First-principles data

Formula, Symmetry, System, Functional, Result, measured
MgScAlO4, R3m, -, DFT-PBE, "minimum optical phonon frequency ω_min at the Γ point (imaginary modes negative) 139.4 1/cm; orientationally averaged electronic relative permittivity ε_r,∞ 3.659; polarization-averaged long-wavelength refractive index 1.913; birefringence (n_e − n_o) -0.114", "MgScAlO4 (YbFe2O4 type, R-3m): refractive index 1.7573 (single crystal, at 900 nm, along c, variable angle spectroscopic ellipsometry)"
4H-Ag, -, -, DFT-PBE, minimum optical phonon frequency ω_min at the Γ point (imaginary modes negative) 46.64 1/cm, -
Ga2AlN3, No. 156, -, DFT-PBEsol, "minimum optical phonon frequency ω_min at the Γ point (imaginary modes negative) 121.5 1/cm; orientationally averaged electronic relative permittivity ε_r,∞ 5.403; polarization-averaged long-wavelength refractive index 2.325; birefringence (n_e − n_o) -0.006", -
Tl2TeCl6, No. 225, +1% [001] uniaxial strain, PET-MAD-S 1.6 (machine-learned potential), minimum optical phonon frequency ω_min at the Γ point (imaginary modes negative) -43.79 1/cm, -
wurtzite CdS, No. 186, +6.75% [11-20]/[0001] shear strain, DFT-r2SCAN, minimum optical phonon frequency ω_min at the Γ point (imaginary modes negative) 42.30 1/cm, -
InGaP2, No. 115, at the lattice parameters of InGaAs2, DFT-PBEsol, minimum optical phonon frequency ω_min at the Γ point (imaginary modes negative) 84.73 1/cm, -
rutile (TiO2), -, +1.5% (001) biaxial strain, DFT-PBE, "minimum optical phonon frequency ω_min at the Γ point (imaginary modes negative) -124.8 1/cm; orientationally averaged electronic relative permittivity ε_r,∞ 7.828; polarization-averaged long-wavelength refractive index 2.798", "unstrained TiO2 (rutile, P42/mnm): electronic permittivity 7, refractive index 2.7 (in air)"
ω-Ti, -, +1.6% (11-20) biaxial strain, DFT (LDA), minimum optical phonon frequency ω_min at the Γ point (imaginary modes negative) 125.4 1/cm, -
LaCu2, P6/mmm, at 3 GPa, PET-OMat-S (machine-learned potential), minimum optical phonon frequency ω_min at the Γ point (imaginary modes negative) 120.0 1/cm, -
cubic ReO3, -, -, PET-OMat-S (machine-learned potential), minimum optical phonon frequency ω_min at the Γ point (imaginary modes negative) 349.9 1/cm, -
TiBiAl2O6, No. 123, -, DFT (LDA), minimum optical phonon frequency ω_min at the Γ point (imaginary modes negative) -264.0 1/cm, -
Ba2NbSnO6, No. 123, -, MACE-MPA-0 (machine-learned potential), minimum optical phonon frequency ω_min at the Γ point (imaginary modes negative) 72.46 1/cm, -
α-NaAlO2, -, +1% [1-100] uniaxial strain, DFT-PBE, "minimum optical phonon frequency ω_min at the Γ point (imaginary modes negative) 187.2 1/cm; orientationally averaged electronic relative permittivity ε_r,∞ 2.980; polarization-averaged long-wavelength refractive index 1.726", unstrained NaAlO2 (Pna21): refractive index 1.566 (at 589 nm)
NbNiSi, No. 216, pressure: 4.5 GPa, DFT (LDA), minimum optical phonon frequency ω_min at the Γ point (imaginary modes negative) 277.1 1/cm, -
1T-PdTe2, -, "+2% uniaxial deformation along [1-100], cell otherwise fixed", DFT-PBEsol, minimum optical phonon frequency ω_min at the Γ point (imaginary modes negative) 76.44 1/cm, -
Mg4S2SeTe, No. 156, -, DFT-r2SCAN, minimum optical phonon frequency ω_min at the Γ point (imaginary modes negative) 38.80 1/cm, -
HgZn2SeTe2, P3m1, +3% biaxial strain in the (10-10) plane, Stillinger-Weber (force field), minimum optical phonon frequency ω_min at the Γ point (imaginary modes negative) 44.58 1/cm, -
Cs2MoNaF6, No. 225, +2.4% (111) biaxial strain, DFT-PBE, minimum optical phonon frequency ω_min at the Γ point (imaginary modes negative) 60.75 1/cm, -
Ga5P3As2, No. 44, -, DFT-PBEsol, minimum optical phonon frequency ω_min at the Γ point (imaginary modes negative) 68.62 1/cm, -
YCoGa5, No. 123, pressure: 1.5 GPa, DFT-r2SCAN, minimum optical phonon frequency ω_min at the Γ point (imaginary modes negative) 89.40 1/cm, -
Ga3AlAs4, P-4m2, -1% biaxial strain in the (001) plane, DFT-PBE, minimum optical phonon frequency ω_min at the Γ point (imaginary modes negative) 65.40 1/cm, -
cubic WO3, -, "+3% uniaxial deformation along [111], cell otherwise fixed", PET-MAD-S 1.6 (machine-learned potential), minimum optical phonon frequency ω_min at the Γ point (imaginary modes negative) -288.4 1/cm, -
half-Heusler ScPdSb, No. 216, -, DFT-r2SCAN, minimum optical phonon frequency ω_min at the Γ point (imaginary modes negative) 167.6 1/cm, -
ZrO2, No. 137, "(001)-plane biaxial strain: +2%, cell clamped out of plane", DFT-PBE, "minimum optical phonon frequency ω_min at the Γ point (imaginary modes negative) -29.35 1/cm; orientationally averaged electronic relative permittivity ε_r,∞ 5.514; polarization-averaged long-wavelength refractive index 2.348; birefringence (n_e − n_o) -0.210", "ZrO2 (tetragonal, P42/nmc): refractive index 2.05 (film, visible region, approximate); unstrained ZrO2 (baddeleyite, P21/c): size of the birefringence 0.07 (single crystal, at 589 nm); unstrained ZrO2 (tetragonal, P42/nmc): electronic permittivity 4.9 (orientation average)"
InCu3O2, No. 166, -, PET-OMAD-S (machine-learned potential), minimum optical phonon frequency ω_min at the Γ point (imaginary modes negative) 76.57 1/cm, -
Ti2CN, P4/mmm, -1.6% uniaxial strain along [100], DFT-PBE, minimum optical phonon frequency ω_min at the Γ point (imaginary modes negative) 287.5 1/cm, -
rock-salt AgF, -, -1.2% [001] uniaxial strain, DFT (LDA), minimum optical phonon frequency ω_min at the Γ point (imaginary modes negative) 206.0 1/cm, -
NbBi, No. 109, -1.6% (001) biaxial strain, DFT (LDA), minimum optical phonon frequency ω_min at the Γ point (imaginary modes negative) 86.14 1/cm, -
MgCdZn2O4, No. 38, -, PET-OMat-S (machine-learned potential), minimum optical phonon frequency ω_min at the Γ point (imaginary modes negative) 53.15 1/cm, -
B3PAs2, Imm2, +2.4% biaxial strain in the (100) plane, PET-MAD-S 1.6 (machine-learned potential), minimum optical phonon frequency ω_min at the Γ point (imaginary modes negative) 182.9 1/cm, -
rock-salt PbTe, No. 225, -2.4% [001] uniaxial strain, CHGNet 0.3.0 (machine-learned potential), minimum optical phonon frequency ω_min at the Γ point (imaginary modes negative) 28.92 1/cm, -
LiAl, No. 227, at the lattice parameters of LiIn, DFT-r2SCAN, minimum optical phonon frequency ω_min at the Γ point (imaginary modes negative) 188.1 1/cm, -